First-principles data

We ran LC-ωPBE on β-SrCN2 (R-3m) (on the r2SCAN structure) and found that its calculated smallest direct gap is 10.61 eV. When dicalcium magnesium disilicate (P4̄2₁m, #113) is calculated with PBE0, the calculated bandgap energy is 7.01 eV. When it is measured, the optical gap is 7.0 eV (roughly, between 10 K and room temperature, from the excitation spectra of Eu²⁺).